Tl2Ti4O9 (C2/m): calculated and measured properties

Volume
- expt.: 13.78 Å³/atom (diffraction)
- calculated, r2SCAN+rVV10: 13.67 Å³/atom
- calculated, HSE06: 14.42 Å³/atom
- calculated, r2SCAN: 14 Å³/atom